Computed values

Crystal & Symmetry & System & Method & Remark & Result & expt. \\
\hline
Pt5InSi & P4/mmm & - & DFT-LDA & - & volume per atom 15.5 A^3/atom & - \\
orthorhombic HfZrTi2O8 & Cmm2 & - & LDA+U & - & theoretical energy gap 2.42 eV & - \\
Pb3ZrPtS7 & I4mm & - & PW91 & doubtful: it includes the strain energy of another functional's geometry & E_f -0.51 eV atom⁻¹ & - \\
monoclinic PtPdNi2Si4 & Pm & under biaxial strain of -1.6% in the (001) plane & DFT (PBEsol) & - & volume per atom 13.1 A^3/atom & - \\
tetragonal GePb3 & P-4m2 & - & DFT (PBE) & - & min. optical phonon freq. at Γ (imag. as negative) 11.29 cm^-1 & - \\
rhombohedral TaVCSi & R3m & - & MACE-MPA-0 (machine-learned potential) & - & volume per atom 13.0 A^3/atom & - \\
Bi4TeSe3 & R-3m & +2% biaxial strain in the (0001) plane, other dimensions held & DFT (PBEsol) & - & average nearest-neighbor distance ⟨dNN⟩ 3.095 angstrom; shortest center-to-vertex distance in the Te coordination polyhedron 3.234 angstrom; maximum first-shell Te–neighbour separation r_max 3.234 angstrom & - \\
ZrNb2CN2 & P3m1 & - & PET-OMAD-S (machine-learned potential) & - & volume per atom 11.1 A^3/atom & - \\
cubic SrSnO3 & Pm-3m & keeping the BaSnO3 lattice & WC & - & theoretical energy gap 0.27 eV & unstrained SrSnO3 (perovskite, Pnma): optical gap 4.06 eV \\
monoclinic Bi2Sb2Se3STe2 & Cm & - & DFT-LDA & - & ΔE vs. Pm order -1.198 meV atom⁻¹ & - \\
rhombohedral Ge2SSe & R3m & - & DFT-LDA & - & E_f -0.29 eV atom⁻¹ & - \\
orthorhombic AuCuSn2 & Imm2 & under biaxial strain of +2% in the (010) plane & r2SCAN meta-GGA & - & theoretical energy gap 0.00 eV & - \\
Li2TaNbO6 & R-3 & at 3 GPa & CHGNet 0.3.0 (machine-learned potential) & - & volume per atom 10.8 A^3/atom & - \\
orthorhombic Cd2GaTaP4 & Pmm2 & - & DFT-LDA & - & volume per atom 22.5 A^3/atom & - \\
rhombohedral Zn5S2Te3 & R3m & uniaxial [1-100] strain of -0.75% & DFT (PBEsol) & - & unit-cell parameter a 4.078 angstrom; unit-cell edge length c 50.25 angstrom; ρ 5.300 g cm⁻³; average nearest-neighbor distance ⟨dNN⟩ 2.438 angstrom; shortest center-to-vertex distance in the Zn coordination polyhedron 2.311 angstrom; maximum first-shell Zn–neighbour separation r_max 2.625 angstrom & - \\
rhombohedral KYF4 & R-3m & - & PET-MAD-S 1.6+D3(BJ) (machine-learned potential) & - & volume per atom 15.7 A^3/atom & KYF4 (P32): volume 15.83 Å³/atom (293 K, diffraction) \\